Computed values

With DFT-LDA, we obtain for A7 Sb (at p = 8 GPa) (remark: doubtful) an electronic density of states near the Fermi level (within about 0.2 eV) of 0.185 states/eV per atom.
With GGA-PBE, we obtain for CdZnSeTe [Pm] (-1% biaxial strain in the (001) plane) a mh* (harmonic average over directions) of 0.189 m0, an E_strained − E_unstrained of 1.532 meV per atom and a direction-averaged in-plane stress σip (positive for tension) of -0.731 GPa.
With GGA-PBEsol, we obtain for NaHgAs3O6 [R3] a c11 of 41.32 GPa, a c12 of 28.00 GPa, a c13 of 9.69 GPa, a c33 of 48.99 GPa and a c44 of 3.18 GPa.
With GGA-PBEsol, we obtain for Si3Ge2Sn [P3m1] (uniaxially strained by +1% along [0001], zero transverse strain) an electronic density of states near the Fermi level (within about 0.2 eV) of 0.088 states/eV per atom.
With r²SCAN, we obtain for TaVO5 [Pmc2_1] (at the lattice parameters of TaNbO5) a CBM effective mass of 1.20 m0.
With GGA-PBEsol, we obtain for Sc2ReO5 [P4/n] an atomic volume of 10.9 Å3/atom.
With MS2, we obtain for ordered Ga0.5Al0.5As [P3m1] (at p = 0.5 GPa) a calculated energy band gap of 1.28 eV.
With GGA-PBEsol, we obtain for TiSi [Fm-3m] an atomic volume of 16.0 Å3/atom.
With PBE+D3(BJ), we obtain for NbReSe4 [P-6m2] an atomic volume of 20.2 Å3/atom.
With GGA-PBE, we obtain for L12 Fe3Ge (at the lattice parameters of Fe3Si) a mean distance to the closest neighbouring atom of 2.529 Å and an average Ge-site bond length (12 nearest neighbors) of 2.529 Å.
Calculations on BeSe [Fm-3m] with PBEsol+D3 yield a calculated energy band gap of 0.00 eV. In experiments on BeSe (F-43m), the band gap is 4.2 eV.
With GGA-PBEsol, we obtain for ZnIn2Se2Te2 [C2] an average In-site bond length (4 nearest neighbors) of 2.708 Å.
With SevenNet-0 (machine-learned potential), we obtain for Sc2Ga2SiO8 [C2/m] a Hill shear modulus of 67.79 GPa, an E_VRH of 178.0 GPa, a polycrystalline Poisson's ratio ν (Hill average) of 0.312, a polycrystalline longitudinal sound velocity of 7.752 km/s, a shear sound speed (polycrystalline) of 4.048 km/s and an elastic Debye temperature θD of 590.6 K.
With SevenNet-0 (machine-learned potential), we obtain for TiO2 [P6_222] an atomic volume of 20.1 Å3/atom. Experiment gives TiO2 (P42/mnm) a volume of 10.39 Å³/atom (diffraction).
With GGA-PBEsol, we obtain for Pt2Co2GeSi3 [Pm] (+2.4% biaxial strain in the (001) plane, other dimensions held) an electronic density of states near the Fermi level (within about 0.2 eV) of 0.248 states/eV per atom and a direction-averaged in-plane stress σip (positive for tension) of 9.742 GPa.
Calculations on MoTaSe4 [P-6m2] with GGA-PBEsol yield an electronic density of states near the Fermi level (within about 0.2 eV) of 0.438 states/eV per atom.
Calculations on Cd3Zn3Ga2 [Amm2] with GGA-PBEsol yield a lattice parameter a of 5.169 Å, a cell length b of 5.802 Å, a lattice parameter c of 9.612 Å, a ρ of 7.752 g/cc and a mean distance to the closest neighbouring atom of 2.761 Å.
With rev-vdW-DF2, we obtain for CrTaTe4 [P2/m] (uniaxially strained by -2% along [010]) a d_max from Ta to its first coordination shell of 2.794 Å and an average lateral strain of 0.848 %.
Calculations on CuAl2-type CrSb2 [I4/mcm] (NSP calculation) with WC yield an electronic density of states near the Fermi level (within about 0.4 eV) of 1.164 states/eV per atom.
With GGA-PBE, we obtain for Fe6SnGeC2 [P4/mmm] (remark: doubtful: it includes the strain energy of another functional's geometry) an E_form of 0.06 eV per atom.
With DFT-LDA, we obtain for Co3Pt2Ni3 [P-4m2] an electronic density of states near the Fermi level (within about 0.2 eV) of 1.323 states/eV per atom, a spin polarisation of the electronic states near the Fermi level of -49.40 % and a highest spin magnetic moment among all atomic sites of 1.585 μ_B.
With DFT-LDA, we obtain for Zn3CdTe4 [P63mc] (remark: doubtful: it includes the strain energy of another functional's geometry) an E_form of -0.23 eV per atom.
With DFT-LDA, we obtain for GeBiSb3S7 [P3m1] an E_form of -0.37 eV per atom.
With WC, we obtain for ordered GeS0.5Te0.5 [Pm] (+4.5% [001]/[010] shear strain) a minimum optical phonon frequency ω_min at the Γ point (imaginary modes negative) of 59.65 cm⁻¹.